DFT results

We ran GGA-PBEsol on Co₄NiSn₁₀ [I4/mmm, #139] and found that its theoretical density is 8.555 g cm⁻³, its mean nearest-neighbor separation is 2.642 angstrom, its unit-cell parameter a is 4.335 angstrom, its lattice parameter c is 30.61 angstrom and its mean Sn-site bond distance (CN = 4) is 2.653 angstrom. When ordered GaSe₀.₇₅S₀.₂₅ [P3m1, #156] ((0001)-plane biaxial strain: -2.4%) is calculated with SevenNet-l3i5+D3(BJ) (machine-learned potential), the strain energy is 10.92 meV per atom and the mean biaxial stress (tension positive) is -3.189 GPa. When SrBaH4 [P4/mmm] is calculated with GGA-PBE, the lowest Γ-point phonon frequency excluding acoustic modes (imaginary reported as negative) is 90.88 1/cm. When W₂Sn₂S₃Se₅ [P3m1, #156] (at a pressure of 4 GPa) is calculated with PBE+D3(BJ), the mean density of states in a window of roughly ±0.4 eV centred on EF is 0.286 states/eV per atom. When GaScO₃ [R3c, #161] (in the GaAlO₃ lattice) is calculated with GGA-PBE, the theoretical smallest direct gap is 5.363 eV. When CsCoCl3 [P63/mmc] (spins ferromagnetic) is calculated with AM05, the mean density of states in a window of roughly ±0.2 eV centred on EF is 0.874 states/eV per atom, the spin polarization near EF is -99.99 % and the largest on-site spin moment is 2.456 Bohr magnetons. Measurements on CsCoCl3 (P63/mmc) find an ordered moment of 3.11 μB (for Co, extrapolated to 0 K, by neutron diffraction, on a single crystal). We ran SevenNet-l3i5 (machine-learned potential) on Al2SbAs [P-4m2] and found that its lowest Γ-point phonon frequency excluding acoustic modes (imaginary reported as negative) is 83.11 1/cm. When yttrium metaborate (YB₃O₆) [Ibam, #72] ((100)-plane biaxial strain: +1.2%) is calculated with r2SCAN meta-GGA, the harmonic mean of the directional hole effective masses is 2.184 m_e, the strain energy is 3.565 meV per atom and the mean biaxial stress (tension positive) is 4.741 GPa. We ran GGA-PBE on LaAlO3 [I4/mcm] (-1.5% uniaxial strain along [001]) and found that its lowest Γ-point phonon frequency excluding acoustic modes (imaginary reported as negative) is -67.32 1/cm. We ran RPBE on Hf3ZrO8 [I-42m] (remark: doubtful: it includes the strain energy of another functional's geometry) and found that its E_f is -3.28 eV/atom. When ordered In₂S₁.₅Se₁.₅ [P2/m, #10] is calculated with PET-OMat-S (machine-learned potential) (remark: doubtful: it includes the strain energy of another functional's geometry), the E_f is -0.49 eV/atom. We ran GGA-PBE on hexagonal zinc sulphide (+3.6% shear deformation between [112̄0] and [11̄00]) and found that its lowest Γ-point phonon frequency excluding acoustic modes (imaginary reported as negative) is 68.64 1/cm. We ran GW (G0W0 from PBE) on lithium fluoride (LiF) (at a pressure of 10 GPa) and found that its theoretical smallest direct gap is 14.88 eV. As measured, LiF (rock salt, Fm-3m) at ambient pressure has a band gap of 13.7 eV (mostly low-temperature values). When CdBe₄S₅ [R3m, #160] is calculated with GGA-PBEsol, the lowest Γ-point phonon frequency excluding acoustic modes (imaginary reported as negative) is 51.28 1/cm, the mean high-frequency relative permittivity is 5.706 and the n_avg (long-wavelength limit, mean over directions) is 2.389. When TiVI₆ [P3̄1m, #162] is calculated with DFT-LDA, the net magnetization is 0.29 μB/atom. We ran GGA-PBEsol on MnFe₂Co₂ [Imm2, #44] (-2% uniaxial strain parallel to [100]) (remark: doubtful) and found that its largest Co–ligand distance in the first coordination shell is 2.440 angstrom and its mean strain normal to the load axis is -0.140 %. When Sr₂TiNbO₆ [I4/m, #87] ((001)-plane biaxial strain: +3%) is calculated with SevenNet-0 (machine-learned potential), the strain energy is 18.13 meV per atom and the mean biaxial stress (tension positive) is 7.084 GPa. When Pb₂Al [I4/mmm, #139] is calculated with PET-OMat-S (machine-learned potential), the incompressibility is 32 GPa. When Sc₂AsPO₈ [I4̄m2, #119] is calculated with r2SCAN meta-GGA, the harmonic mean of the directional hole effective masses is 3.347 m_e. We ran GGA-PBEsol on gray tin (tin) and found that its mean density of states in a window of roughly ±0.2 eV centred on EF is 0.069 states/eV per atom, its VRH shear modulus G is 22.06 GPa, its E_Hill is 56.31 GPa, its elastic modulus C11 is 62.41 GPa, its elastic modulus C12 is 31.74 GPa and its elastic modulus C44 is 28.15 GPa. As measured, it has a C11 of 69 GPa (inelastic neutron scattering), a C12 of 33 GPa (inelastic neutron scattering data) and a C44 of 36.2 GPa (inelastic neutron scattering). As measured, Sn (I41/amd) has a shear modulus of 19 GPa (single crystal) and a Young's modulus of 55 GPa (polycrystal, rolled). We ran GGA-PBEsol on vanadium dioxide(R) ((101)-layered antiferromagnetic order) and found that its net magnetization is 0.00 μB/atom. We ran PET-OMat-S (machine-learned potential) on Ga₅InN₆ [Cm, #8] and found that its E_f is -0.40 eV/atom. When In₃GaSe₃S [P3m1, #156] is calculated with r²SCAN+rVV10 (remark: without LO-TO splitting), the top zone-centre optical mode is 281 1/cm. When Mn2AlB2 MAB phase [Cmmm] (+1% uniaxial strain along [100]) is calculated with WC, the net magnetization is 0.14 μB/atom. We ran SCAN on HfZr₂NbO₈ [Pmm2, #25] (uniaxially strained by +3% along [100], zero transverse strain) (remark: doubtful) and found that its mean density of states in a window of roughly ±0.4 eV centred on EF is 0.251 states/eV per atom. When LiCuInS₃ [Imm2, #44] (at a pressure of 6 GPa) is calculated with LAK, the mean density of states in a window of roughly ±0.2 eV centred on EF is 0.362 states/eV per atom. When Ti₂CN [Pmmm, #47] (atomic ordering with Pmmm symmetry) is calculated with GGA-PBEsol, the E_f is -1.43 eV/atom. When ordered Ge₀.₆₂₅Si₀.₃₇₅ [P3m1, #156] (-1.6% uniaxial strain parallel to [112̄0]) is calculated with Tersoff (force field), the lowest Γ-point phonon frequency excluding acoustic modes (imaginary reported as negative) is 78.88 1/cm. We ran TPSS on TiNbVN₃ [Imm2, #44] and found that its mean density of states in a window of roughly ±0.2 eV centred on EF is 0.485 states/eV per atom, its spin polarization near EF is 13.68 % and its largest on-site spin moment is 1.080 Bohr magnetons. We ran MACE-MPA-0 (machine-learned potential) on Sr₂TiRuO₆ [I4/m, #87] ((100) in-plane biaxial strain of +1%, no out-of-plane cell relaxation) and found that its strain energy is 2.772 meV per atom and its mean biaxial stress (tension positive) is 3.516 GPa. When ThZn₂ [P6/mmm, #191] (+3.6% shear deformation between [11̄00] and [112̄0]) is calculated with GGA-PBEsol, the mean density of states in a window of roughly ±0.2 eV centred on EF is 0.981 states/eV per atom, the mean carrier speed at the Fermi energy is 3.645 10⁵ m/s, the strain energy is 4.463 meV per atom and the shear stress τ is 1.958 GPa. When LiCuO₂ [Cmcm, #63] is calculated with MACE-MPA-0 (machine-learned potential), the volume is 11.2 Å3/atom.